Computed values

r2SCAN meta-GGA run on CaP [No. 189] finished: E_form = -1.3 eV per atom
r2SCAN meta-GGA run on AgCd₁₅O₈Te₈ [No. 5] finished: E_form = -0.7 eV per atom
r2SCAN+rVV10 run on CdIn₄Sb₄Te [No. 1] finished: E_form = -0.2 eV per atom
r2SCAN meta-GGA run on La₃ZnN [No. 221] finished: E_form = -0.7 eV per atom
HSE06 hybrid DFT run on MgB₉N [No. 166] finished: E_form = -0.4 eV per atom
r2SCAN meta-GGA run on Sc₅HfC₄ [No. 12] finished: E_form = -0.7 eV per atom
DFT (PBEsol) run on A15 Nb₃Os [No. 223] finished: E_form = -0.3 eV per atom
r2SCAN meta-GGA run on rock salt BaSe [No. 225] finished: E_form = -2.4 eV per atom [experiment: formation enthalpy -89 kcal/mol (298.15 K)]
r2SCAN+rVV10 run on Ba₃Al₂O₆ [No. 139] finished: E_form = -3.1 eV per atom [experiment: Ba3Al2O6 (Pa-3): formation enthalpy -3508.3 kJ/mol (298 K)]
r2SCAN+rVV10 run on B1 HoTe finished: E_form = -1.5 eV per atom
r2SCAN+rVV10 run on MgZnSi₂As₄ [No. 82] finished: E_form = -0.3 eV per atom
r2SCAN meta-GGA run on Ga5As3Te3 [Pc] finished: E_form = -0.4 eV per atom
optB86b-vdW run on 1T-ZrTe₂ [No. 164] finished: E_form = -0.9 eV per atom [experiment: formation enthalpy -294.1 kJ/mol (powder, 298.15 K, fluorine combustion calorimetry)]
r2SCAN meta-GGA run on AlS [No. 194] finished: E_form = -1.0 eV per atom
r2SCAN+rVV10 run on Cu₂HgO₄ [No. 2] finished: E_form = -0.5 eV per atom
r2SCAN meta-GGA run on C36 TaCo2 [P63/mmc] finished: E_form = -0.1 eV per atom
r2SCAN meta-GGA run on La₂Pt₆Al [No. 166] finished: E_form = -1.0 eV per atom
r2SCAN+rVV10 run on ordered Sr₀.₅Ca₀.₅O₂ [No. 5] finished: E_form = -2.2 eV per atom
r2SCAN meta-GGA run on CaCd₂Zn [No. 63] finished: E_form = -0.3 eV per atom
HSE06+D3 run on InAlSb2 [P-4m2] finished: E_form = -0.1 eV per atom
r2SCAN meta-GGA run on Li₂SrSnSe₄ [No. 121] finished: E_form = -1.3 eV per atom
r2SCAN meta-GGA run on L21 Fe₂NbGa finished: E_form = -0.1 eV per atom
r2SCAN meta-GGA run on CaPtAl₆ [No. 123] finished: E_form = -0.5 eV per atom
r2SCAN meta-GGA run on Mg₂GeO₄ [No. 74] finished: E_form = -2.6 eV per atom
r2SCANh run on Ca8In15SbO32 [R-3m], no spin finished: E_form = -2.2 eV per atom
r2SCAN+U+rVV10 run on NiFeO(PO₄) [No. 62] finished: E_form = -2.0 eV per atom
HSE06 hybrid DFT run on MnW₇(P₂O₇)₈ [No. 2] finished: E_form = -2.1 eV per atom
r2SCAN meta-GGA run on Cu₁₆Al₃₂F [No. 69], no spin finished: E_form = -0.2 eV per atom
DFT (PBEsol) run on BaLaPd₂Sb₂ [No. 164] finished: E_form = -1.0 eV per atom
r2SCAN+D4 run on hexagonal Bi₂Ge₂Te₅ finished: E_form = -0.1 eV per atom [experiment: formation enthalpy -0.2418 eV/atom (powder, 298 K, EMF of concentration cells)]
r2SCAN meta-GGA run on Zr2PbC [P63/mmc] finished: E_form = -0.8 eV per atom
r2SCAN meta-GGA run on LiMo3O8 [C2/m] finished: E_form = -2.1 eV per atom